C1 Ge4 Si1 (P3m1)
functional: HISS
volume: 18.3 Å³/atom

Cd3 Se1 Te2 (P3m1)
functional: LDA+U
remark: doubtful: the gap is so narrow that the bands may be crossed or inverted
calculated band gap: 0.04 eV

Au1 Ir1 V4 (P4/mmm)
functional: PET-OMat-S (machine-learned potential)
shear modulus (Hill average): 33.63 GPa
Young's modulus (Hill average): 95.23 GPa
elastic constant C11: 215.3 GPa
elastic constant C12: 204.7 GPa
elastic constant C13: 159.6 GPa
elastic constant C33: 221.4 GPa

Bi1 F1 O2 Pb1 (P2<sub>1</sub>/m), uniaxially strained by -0.75% along [001]
functional: HSE06+BSE
refractive index at 589 nm with excitons: 2.425

Br4 Cl2 K2 Ti1 (I4/mmm)
functional: r²SCAN
volume: 29.8 Å³/atom

Mo1 Rh1 (Cmmm)
functional: PBEsol
volume: 14.4 Å³/atom

Ir1 Pd1 Sc2 (P4/mmm)
functional: HSE06
lowest optical phonon at the zone centre (negative if imaginary): 92.27 cm⁻¹

Cu3 Hf1 S4 (I-42m), at the lattice parameters of TiCu<sub>3</sub>S<sub>4</sub>
functional: PBEsol
density of states within about 0.2 eV of the Fermi level: 1.007 states/eV per atom

Mg2 Pd3 Sb1 (P-3m1), +1.2% (0001) biaxial strain
functional: PBEsol
remark: without LO-TO splitting
highest zone-center phonon: 266 cm-1

ordered BeZnTe<sub>0.5</sub>Se<sub>1.5</sub> (C2)
functional: PBEsol
volume: 20.7 Å³/atom

Pt1 Rh1 Sc1 Sn1 (I-4m2)
functional: rev-vdW-DF2
formation energy: -0.76 eV/atom

In1 Nb1 Ta1 (I4mm)
functional: PBEsol
bulk modulus: 151 GPa

ZrTaGe2Si2 (C2/m)
functional: PET-OMAD-S (machine-learned potential)
volume: 16.2 Å³/atom

BeZnTe2 (R3m), +1.5% biaxial strain in the (0001) plane
functional: PET-OMAD-S (machine-learned potential)
mean lattice thermal conductivity at 300 K: 20.36 W/(m K)
lattice thermal conductivity across the c axis at 300 K: 21.37 W/(m K)
lattice thermal conductivity along the c axis at 300 K: 18.32 W/(m K)
mean lattice thermal conductivity at 300 K with a single isotope of each element: 21.77 W/(m K)

Au1 Co4 Ti1 (F-43m)
functional: r²SCAN
remark: doubtful
volume: 12.7 Å³/atom

ordered Mg<sub>0.25</sub>Hg<sub>0.5</sub>Zn<sub>0.25</sub>Se (R3m), at the lattice parameters of MgHg<sub>2</sub>ZnS<sub>4</sub>
functional: PBEsol
lowest optical phonon at the zone centre (negative if imaginary): -28.23 cm⁻¹

Cl1 P3 (Cmc2<sub>1</sub>)
functional: LDA
volume: 18.9 Å³/atom

calcium difluoride (CaF<sub>2</sub>) (Fm-3m), at the lattice parameters of CdF<sub>2</sub>
functional: rSCAN
calculated band gap: 8.07 eV
measured: unstrained CaF2 (Fm-3m): optical gap 11.2 eV (VUV reflectance)

Mo4 Nb3 Ti2 (P-3m1)
functional: MACE-MPA-0 (machine-learned potential)
formation energy: -0.11 eV/atom

Au1 Ru1 Sn4 (P4/mmm)
functional: LDA
density of states within about 0.2 eV of the Fermi level: 0.455 states/eV per atom

Cd1 Cl3 Fr1 (Pm-3m), [110]–[001] shear strain: +0.75%
functional: PBEsol
calculated smallest direct gap: 2.091 eV

GaAl4N5 (Immm), +3% uniaxial strain along [010]
functional: r²SCAN
energy relative to the unstrained cell: 7.054 meV/atom
uniaxial stress, positive in tension: 8.662 GPa

Au3 Cs3 P2 (R-3m)
functional: PBEsol
remark: without LO-TO splitting
highest zone-center phonon: 320 cm-1

Re1 Se3 Te1 W1 (P3m1)
functional: rVV10
volume: 22.4 Å³/atom

IrGaO4 (I41md)
functional: PBEsol
remark: doubtful
resistivity from phonons at 300 K (in the basal plane): 31.13 μΩ cm
resistivity from phonons at 300 K (along c): 70.66 μΩ cm
electron-phonon coupling constant λ: 0.122
electrons' mean free path at 300 K: 9.974 nm

As1 S4 Sc1 (P-1)
functional: r2SCAN+D3(BJ)
formation energy: -0.98 eV/atom

C40 titanium disilicide
functional: r²SCAN
volume: 14.0 Å³/atom
measured: TiSi2 (Fddd): volume 14.14 Å³/atom (diffraction)

TaNbSi (Fmmm)
functional: r²SCAN
formation energy: -0.62 eV/atom

Be1 Cd2 Hg1 S4 (R3m)
functional: SevenNet-l3i5 (machine-learned potential)
bulk modulus: 56 GPa

Cu1 Ga1 Ni2 (P4/mmm), at the lattice parameters of Pt<sub>2</sub>CuGa
functional: PET-OMat-S (machine-learned potential)
remark: without LO-TO splitting
highest zone-center phonon: 155 cm-1

Mo (Fddd)
functional: HSE06
density of states within about 0.2 eV of the Fermi level: 0.525 states/eV per atom
mean Fermi velocity: 5.940 10⁵ m/s

rubidium hexachloroplumbate(IV) (Rb<sub>2</sub>PbCl<sub>6</sub>) (Fm-3m)
functional: PBEsol
remark: doubtful
mean electronic relative permittivity: 3.355
long-wavelength refractive index (mean over directions): 1.832